DFT-HSE06 run on Y₄GaSi₃ (Cm, #8) finished: DOS within ~0.2 eV of EF = 0.454 states/eV per atom
DFT-PBEsol run on LiIn₅ (P4/mmm, #123) finished: ρ = 6.830 g/cm3, avg. NN distance rNN = 3.116 Å, lattice parameter a = 3.233 Å, lattice constant c = 13.52 Å, mean distance between the lithium site and the 12 closest atoms = 3.076 Å
DFT (LDA) run on YScO₂H₂ (P4̄m2, #115) finished: E_form = -2.53 eV/atom
DFT-HSE06 run on CdZn₄S₃Te₂ (R3m, #160) finished: computed band gap = 1.29 eV
MS-B86bl run on TaInO₂ (R3̄m, #166) finished: volume = 15.0 A^3/atom
HSEsol+SOC run on YPd3P (I4mm) finished: computed band gap = 0.00 eV
DFT-r2SCAN run on Sr₂Sn₂AsP (Pm, #6) finished: DOS within ~0.4 eV of EF = 0.413 states/eV per atom, maximum zone-centre vibrational frequency of the computational cell = 250.3 1/cm
r2SCAN+D3(BJ) run on RbNa₂TaSe₄ (I4̄2m, #121) finished: E_form = -1.22 eV/atom
DFT (LDA) run on RbBaSb (P6₃/mmc, #194) finished: E_form = -0.74 eV/atom
DFT-r2SCAN run on Cs₂MgI₂Br₂ (I4/mmm, #139) finished: harmonic average of the effective mass of holes over crystal directions = 1.616 m_e, maximum zone-centre vibrational frequency of the computational cell = 193.4 1/cm, Cs₂MgBr₄–Cs₂MgI₄ mixing energy (I4/mmm endmembers as reference) = -22.04 meV per atom
DFT (LDA) run on Pd3Te2 (R32) finished: volume = 20.5 A^3/atom
DFT-PBEsol run on Nb2Ni3RhAl6 (I4mm), at 20 GPa finished: lowest Γ-point phonon frequency excluding acoustic modes (imaginary reported as negative) = 145.8 1/cm
N12 run on Ba₂AuO₂Cl (R3̄m, #166) finished: effective mass of electrons = 0.75 m_e
PET-MAD-S 1.6 (machine-learned potential) run on KLaSTe (R3m, #160) finished: C44 = 20.27 GPa, νH = 0.243, longitudinal wave speed cL in a polycrystal = 3.743 km/s, polycrystalline shear wave velocity = 2.180 km/s, Debye temperature from elastic constants = 223.2 K
HSEsol run on Rb₂Cu₂HfS₄ (C222, #21), uniaxial strain ε = +3% along [001] finished: volume = 24.1 A^3/atom
DFT-r2SCAN run on La₆Tl₄AlGa (C2/m, #12) finished: volume = 30.2 A^3/atom
DFT-PBEsol run on SrZrO₃ (Imma, #74) finished: volume = 13.8 A^3/atom [experimental value: SrZrO3 (Pnma): volume = 13.79 Å³/atom (diffraction)]
DFT-PBEsol run on NbIr (P4/mmm, #123) (remark: without LO-TO splitting) finished: highest phonon wavenumber at q = 0 (without LO–TO splitting) = 210 1/cm
DFT-HSE06 run on TaAuNi₂ (I4/mmm, #139) finished: lowest Γ-point phonon frequency excluding acoustic modes (imaginary reported as negative) = 101.6 1/cm
DFT-PBEsol run on YPd₂Ag₄ (I4/mmm, #139) finished: bulk modulus B0 = 125 GPa
DFT-r2SCAN run on TiHf₃B₄ (Pmm2, #25) finished: volume = 12.4 A^3/atom
DFT-r2SCAN run on TiTaNbIr (F-43m), -1% biaxial strain in the (001) plane (remark: without LO-TO splitting) finished: highest phonon wavenumber at q = 0 (without LO–TO splitting) = 263 1/cm
DFT-r2SCAN run on Ca3InO (Pm-3m), at 4 GPa finished: volume = 21.5 A^3/atom
DFT-PBEsol run on TiMoNiAl (F4̄3m, #216) finished: C44 = 64.45 GPa, polarization-averaged intraband plasma energy = 4.155 eV, product of resistivity and electron mean free path, averaged over directions = 7.529 10⁻¹⁶ Ω m², νH = 0.344, longitudinal wave speed cL in a polycrystal = 6.080 km/s, polycrystalline shear wave velocity = 2.966 km/s
DFT (LDA) run on Ba₄MgTe₅ (R3̄m, #166) finished: computed direct band gap = 1.987 eV
DFT-PBEsol run on Hf₃PdAg₂ (P4/mmm, #123) finished: lowest Γ-point phonon frequency excluding acoustic modes (imaginary reported as negative) = 59.72 1/cm
DFT-r2SCAN run on Ti₃Ta₃Si₄ (Amm2, #38) finished: room-temperature resistivity = 23.7 μΩ·cm
PET-OMat-S (machine-learned potential) run on NaLiBe2P2 (P-3m1) finished: lowest Γ-point phonon frequency excluding acoustic modes (imaginary reported as negative) = 109.2 1/cm
DFT-PBEsol run on Cd2HgZn2S5 (R3m) finished: lowest Γ-point phonon frequency excluding acoustic modes (imaginary reported as negative) = 25.33 1/cm
PET-OMAD-S (machine-learned potential) run on Ga₃AlPAs₃ (R3m, #160), under biaxial strain of -1.2% in the (112̄0) plane (remark: without LO-TO splitting) finished: highest phonon wavenumber at q = 0 (without LO–TO splitting) = 376 1/cm
DFT-HSE06 run on Nb8Ag (I4/mmm) finished: DOS within ~0.2 eV of EF = 0.765 states/eV per atom
DFT-r2SCAN run on AgHg₂AlTe₄ (I4̄2m, #121) finished: harmonic average of the effective mass of holes over crystal directions = 0.242 m_e